formula & symmetry & case & method & cell volume per atom [Å^3/atom] & expt. \\
\hline
hexagonal GaN & - & biaxially strained by -1% in the (0001) plane & GFN1-xTB (tight binding) & 12.8 & unstrained GaN (P63mc): volume = 11.52 Å³/atom (diffraction) \\
bcc Mo & - & initial space group Fmmm, No. 69 & PET-OMat-S (machine-learned potential) & 15.8 & volume = 15.57 Å³/atom (diffraction) \\
tantalum tungsten germanide (Ta2WGe6) & C222, orthorhombic & - & LDA & 15.2 & - \\
B2 CoAl & Pm-3m & - & r²SCAN & 11.2 & - \\
Ga2TeSe & R3m & - & PBE+D3(BJ) & 27.1 & - \\
Pb3CdTe4 & Imma & -1.6% biaxial strain in the (100) plane & GFN1-xTB (tight binding) & 28.9 & - \\
lanthanum rhenium oxide (La3Re2O10) & C2/m, monoclinic & - & SevenNet-l3i5 (machine-learned potential) & 13.7 & volume = 13.31 Å³/atom (diffraction) \\
LiCuZrS3 & Cmcm & - & PBE & 18.3 & - \\